Calculated properties

1. Nb5C6 (P63/mcm), +3.6% shear strain between [11-20] and [0001]: GGA-PBEsol density of states within about 0.4 eV of the Fermi level 0.338 states/eV per atom, energy relative to the unstrained cell 7.161 meV/atom, shear stress 5.450 GPa
2. face-centered cubic cobalt metal, FM: rSCAN density of states within about 0.4 eV of the Fermi level 0.743 states/eV per atom, spin polarisation near the Fermi level -67.39 %, largest spin moment on one atom 1.971 μB; vs experiment: Co (cubic close-packed (fcc), nanocrystalline, Fm-3m): ordered moment = 1.8 μB (film, 21.6 nm, for Co, 300 K, SQUID magnetometry)
3. TaMo3S5Se3 (Pm), -0.75% uniaxial strain along [001]: optB88-vdW density of states within about 0.4 eV of the Fermi level 0.227 states/eV per atom, energy relative to the unstrained cell 0.197 meV/atom, uniaxial stress, positive in tension -0.403 GPa
4. Co2P (Pnma): GGA-PBE (remark: doubtful) density of states within about 0.4 eV of the Fermi level 0.926 states/eV per atom
5. RuPtNi4Si6 (I-42m, no. 121): GGA-PBE density of states within about 0.4 eV of the Fermi level 0.477 states/eV per atom
6. WCrAl10 (P312, no. 149): LDA density of states within about 0.4 eV of the Fermi level 0.236 states/eV per atom
7. ordered SnMoS0.5Se3.5 (P3m1, no. 156), (11-20)-plane biaxial strain: +1.6%: LDA density of states within about 0.4 eV of the Fermi level 0.387 states/eV per atom
8. RuCo3Si8 (R-3m): revTPSS density of states within about 0.4 eV of the Fermi level 0.340 states/eV per atom
9. ordered Zr0.5Ti0.5SnS4 (P2/m, no. 10), keeping the ZrTiSn2Se8 lattice: vdW-DF-cx density of states within about 0.4 eV of the Fermi level 0.237 states/eV per atom
10. ZrTi7N4 (Amm2), -3% uniaxial strain along [001], other dimensions held: r²SCAN density of states within about 0.4 eV of the Fermi level 0.461 states/eV per atom, energy relative to the unstrained cell 15.85 meV/atom, uniaxial stress, positive in tension -13.85 GPa
11. HfZrCN (Pm, no. 6): GGA-PBEsol density of states within about 0.4 eV of the Fermi level 0.240 states/eV per atom
12. Hf2ZrNbO8 (P-4m2, no. 115), -1.5% [110] uniaxial strain: GGA-PBE (remark: doubtful: the average over energy may be far from the value at the Fermi level itself, and can even change the other way) density of states within about 0.4 eV of the Fermi level 0.263 states/eV per atom
13. HfNb2TiO8 (Cmm2), +3% uniaxial strain along [001], other dimensions held: LAK (remark: doubtful) density of states within about 0.4 eV of the Fermi level 0.578 states/eV per atom
14. WVO4 (P21/c, no. 14), (010)-plane biaxial strain: +1.6%: GGA-PBE density of states within about 0.4 eV of the Fermi level 0.538 states/eV per atom, spin polarisation near the Fermi level 35.23 %, largest spin moment on one atom 1.916 μB, energy relative to the unstrained cell 3.426 meV/atom, mean in-plane stress, positive in tension 3.414 GPa
15. Si2CGe (P3m1, no. 156), -2.25% [0001] uniaxial strain: r²SCAN density of states within about 0.4 eV of the Fermi level 0.116 states/eV per atom, energy relative to the unstrained cell 7.087 meV/atom, uniaxial stress, positive in tension -6.769 GPa
16. CoTi2O4 (Fd-3m, no. 227): MS2 density of states within about 0.4 eV of the Fermi level 0.413 states/eV per atom, spin polarisation near the Fermi level -85.64 %, largest spin moment on one atom 2.453 μB
17. Ti2TaAlC2 (P63/mmc, no. 194), (0001)-plane biaxial strain: -1.2%: GGA-PBEsol density of states within about 0.4 eV of the Fermi level 0.350 states/eV per atom, energy relative to the unstrained cell 4.486 meV/atom, mean in-plane stress, positive in tension -4.777 GPa
18. trinickel boride (Pnma, no. 62), at 12 GPa: SCAN density of states within about 0.4 eV of the Fermi level 0.789 states/eV per atom
19. orthorhombic YBa2Cu3O7, (010)-plane biaxial strain: -1.5%: r2SCAN+rVV10 density of states within about 0.4 eV of the Fermi level 0.256 states/eV per atom
20. Mn3PO7 (R3m, no. 160): GGA-PBEsol density of states within about 0.4 eV of the Fermi level 0.328 states/eV per atom, spin polarisation near the Fermi level 93.25 %, largest spin moment on one atom 3.116 μB
21. alpha-Ti3C2Si, +1% [1-100] uniaxial strain: GGA-PBEsol density of states within about 0.4 eV of the Fermi level 0.303 states/eV per atom, energy relative to the unstrained cell 1.190 meV/atom, uniaxial stress, positive in tension 3.425 GPa
22. Hg4Ga4SSe7 (P3m1), on the lattice of In4Ga4SSe7: r2SCAN+D3(BJ) density of states within about 0.4 eV of the Fermi level 0.414 states/eV per atom
23. LaThW2B8 (Amm2, no. 38), (001)-plane biaxial strain: +1.5%: LDA density of states within about 0.4 eV of the Fermi level 0.260 states/eV per atom
24. Cr5Te8 (C2/m, no. 12), (001)-plane biaxial strain: +1%: LDA (remark: doubtful) density of states within about 0.4 eV of the Fermi level 0.489 states/eV per atom
25. HfZrRe2Si2 (Pm): optB86b-vdW density of states within about 0.4 eV of the Fermi level 0.258 states/eV per atom, energy relative to the Amm2 order -0.303 meV/atom
26. Mn2Fe3Pd7 (Fmmm, no. 69): r²SCAN (remark: not the ground state) density of states within about 0.4 eV of the Fermi level 0.549 states/eV per atom, spin polarisation near the Fermi level -52.83 %, largest spin moment on one atom 4.103 μB
27. Hf3NbO8 (P-4m2, no. 115): GGA-PBEsol (remark: doubtful: the average over energy may be far from the value at the Fermi level itself, and can even change the other way) density of states within about 0.4 eV of the Fermi level 0.259 states/eV per atom
28. TaRu3 (R-3m, no. 166): GGA-PBE density of states within about 0.4 eV of the Fermi level 1.117 states/eV per atom, energy relative to the Pm-3m structure -1.25 meV/atom
29. Hf8Al4CN3 (P-3m1), +4.5% biaxial strain in the (0001) plane, other dimensions held: GGA-PBEsol density of states within about 0.4 eV of the Fermi level 0.348 states/eV per atom, energy relative to the unstrained cell 65.93 meV/atom, mean in-plane stress, positive in tension 14.02 GPa
30. SnSi11 (C222, no. 21), keeping the GeSi11 lattice: GGA-PBEsol density of states within about 0.4 eV of the Fermi level 0.355 states/eV per atom
31. HfNb3O8 (Immm): BLYP density of states within about 0.4 eV of the Fermi level 0.561 states/eV per atom
32. Sr3Tc2O8 (R-3m, no. 166), keeping the Sr3Mn2O8 lattice: LAK density of states within about 0.4 eV of the Fermi level 0.730 states/eV per atom